First-principles data

| compound | symmetry | case | functional | remark | calculated Eg (G0W0) [eV] | measured |
|---|---|---|---|---|---|---|
| LaWO4Cl | Pnma | - | G₀W₀@r2SCAN | - | 5.54 | - |
| Na2SnTeO6 | P2_1/c | - | G₀W₀@r2SCAN | - | 3.79 | - |
| TlBi2O4Cl | P4/mmm | - | G₀W₀@r2SCAN | - | 2.41 | - |
| LN-type ZnSnO3 | - | - | G₀W₀@r2SCAN | - | 3.57 | band gap 3.4 eV |
| HgCd2F6 | Immm | - | G₀W₀@r2SCAN | - | 5.18 | - |
| ZrMo2O8 | P-3m1 | - | G₀W₀@r2SCAN | - | 5.33 | - |
| ZnInAlSe4 | I-4 | - | G₀W₀@r2SCAN | - | 2.82 | - |
| TlBiO2(NO3)2 | I2_12_12_1 | - | G₀W₀@r2SCAN | - | 3.07 | - |
| YBi2TcO8 | C2/m | - | G₀W₀@r2SCAN | - | 3.50 | - |
| ZnIn2Se4 | I-4 | - | G₀W₀@r2SCAN | - | 2.22 | band gap 1.82 eV |
| YO(NO3) | Pcca | - | G₀W₀@r2SCAN | - | 5.78 | - |
| PbSbF9 | C2/c | - | G₀W₀@r2SCAN | - | 3.89 | - |
| Ga2Al2SeS5 | Pmc21 | - | G₀W₀@r2SCAN | - | 3.73 | - |
| CdBeO2 | Pna21 | - | G₀W₀@r2SCAN | - | 3.38 | - |
| Li2Er8H8S9 | R-3m | - | G₀W₀@r2SCAN | 4f levels left out | 3.05 | - |
| Tl(BF4)F2 | P2_1/c | - | G₀W₀@r2SCAN | - | 5.05 | - |
| PbTi3O8 | P-42_1m | - | G₀W₀@r2SCAN | - | 2.69 | - |
| Bi2ZnTiO6 | I4mm | - | G₀W₀@r2SCAN | - | 2.76 | - |
| γ-SnF2 | P41212 | against: Si | G₀W₀@r2SCAN | - | 5.61 | - |
| PdS6Cl2 | Cmce | - | G₀W₀@r2SCAN | - | 1.99 | - |
| ordered GeSe0.5S0.5 | Pmc2_1 | - | G₀W₀@r2SCAN | - | 1.73 | GeSe0.5S0.5 (alloy, Pnma): band gap 1.28 eV (optical absorption) |
| GaAlSeS2 | P-3m1 | - | G₀W₀@r2SCAN | - | 2.95 | - |
| rhombohedral CdSnO3 | - | - | G₀W₀@r2SCAN | - | 3.14 | band gap 3.07 eV (ilmenite) |
| defect chalcopyrite ZnGa2Se4 | I-4 | - | G₀W₀@r2SCAN | - | 2.93 | band gap 2.47 eV (powder, 295 K, diffuse reflectance) |
| LiZn2GaO4 | I-4 | - | G₀W₀@r2SCAN | - | 4.24 | - |
| SnMoO5 | P-1 | - | G₀W₀@r2SCAN | - | 3.87 | - |
| TiO2-II | - | - | G₀W₀@r2SCAN | - | 4.24 | TiO2 (Pbcn): optical gap 3.18 eV (nanostructure, roughly, taken as an indirect gap, at an unstated temperature, by EELS and diffuse reflectance, on a nanocrystalline powder) |
| CdSb2O4 | P2_1/m | - | G₀W₀@r2SCAN | - | 3.80 | - |
| SnSi2O6 | C2/c | - | G₀W₀@r2SCAN | - | 6.77 | - |
| HfP2S6 | R3 | - | G₀W₀@r2SCAN | - | 3.19 | - |
| Pb3Mg4TiO12 | R3 | - | G₀W₀@r2SCAN | - | 3.24 | - |
| trigonal YOF | - | - | G₀W₀@r2SCAN | - | 7.64 | band gap 7.2 eV (powder) |